TeO2 (P43212); DFT-PBE; volume 16 Å³ per atom; vs observed: volume = 14.66 Å³/atom (diffraction)
Co2PtNiGe8 (C2/m), +1.6% biaxial strain in the (001) plane; DFT-r2SCAN; volume 16 Å³ per atom
Hf3SSe5 (R3), -1% biaxial strain in the (0001) plane; rev-vdW-DF2; volume 24 Å³ per atom
tetragonal nickel tungsten oxide Ni2WO6 (No. 136); PBE+U; volume 11 Å³ per atom